[DFT-HSE06] orthorhombic TaNbGe (Fmmm, no. 69), -1% strain applied along the [001] axis: cell volume per atom = 17 Å3/atom
[PET-OMat-S (machine-learned potential)] rhombohedral Sr₃CuAg₂As₃ (R32, no. 155), external pressure of 2 GPa: lowest optical phonon frequency at Γ (imaginary shown as negative) = 56.81 1/cm
[SevenNet-0 (machine-learned potential)] tetragonal Pt₂ZnAl (P4/mmm, no. 123): formation enthalpy = -0.8 eV atom⁻¹
[DFT (LDA)] Li2HgBr4 (I-42m), at 1 GPa: mean electronic dielectric constant ε∞ = 3.827, zero-frequency electronic refractive index (directional average) = 1.956, optical anisotropy Δn (ne − no) = -0.012
[MACE-MPA-0 (machine-learned potential)] cubic Ca₃CdO₄ (Pm3̄m, no. 221): modulus of rigidity (Hill average) = 66.54 GPa, VRH Young's modulus = 164.5 GPa, maximum zone-centre phonon frequency ω_max of the modelled cell = 370.5 1/cm, mixing enthalpy with respect to Fm3̄m CaO and Fm3̄m CdO = -18.52 meV per atom, ν_VRH = 0.236, longitudinal wave velocity of the polycrystalline aggregate = 6.604 km/s
[SevenNet-l3i5 (machine-learned potential)] K2ZrF6 (P-31m) (remark: without LO-TO splitting): highest Γ-point phonon frequency = 552 1/cm
[r2SCAN-L] trigonal Mg₂Y₃Al (P3̄m1, no. 164): formation enthalpy = -0.3 eV atom⁻¹
[DFT-PBEsol] rhombohedral Ga₃AlAs₂Sb₂ (R3m, no. 160), +1% strain applied along the [11̄00] axis: strain energy per atom = 0.532 meV per atom, tension-positive uniaxial stress = 0.727 GPa
[DFT-PBEsol] orthorhombic LuAlO₃ (Imma, no. 74): cell volume per atom = 10 Å3/atom
[GAM] rhombohedral CdHg₃Se₄ (R3m, no. 160), external pressure of 0.5 GPa (remark: without LO-TO splitting): highest Γ-point phonon frequency = 162 1/cm
[DFT-HSE06] rhombohedral Zn₅SSe₄ (R3m, no. 160), -1.2% biaxial strain parallel to (112̄0): calculated band gap = 2.6 eV [experiment: ZnS0.2Se0.8 (P63mc): band gap 2.84 eV (nanostructure, UV-vis absorption edge)]
[DFT-r2SCAN] tetragonal BeAg₂SnSe₄ (I4̄, no. 82): mh* (harmonic average over directions) = 0.347 m_0
[DFT-HSE06] L12 NbRu₃, +1% strain applied along the [001] axis: electronic density of states near the Fermi level (within about 0.2 eV) = 0.888 states/eV per atom, Fermi-surface average of vF = 6.026 10⁵ m/s, strain energy per atom = 1.208 meV per atom, tension-positive uniaxial stress = 2.593 GPa
[HISS] trigonal CsMgBiBr₆ (P312, no. 149): calculated band gap = 4.7 eV
[r2SCAN+rVV10] orthorhombic CaBiO₂Cl (Cmcm, no. 63): calculated lowest direct bandgap = 4.154 eV
[PET-OMAD-S (machine-learned potential)] Ca3AlN3 (P4/mmm), +2% uniaxial strain along [001]: cell volume per atom = 16 Å3/atom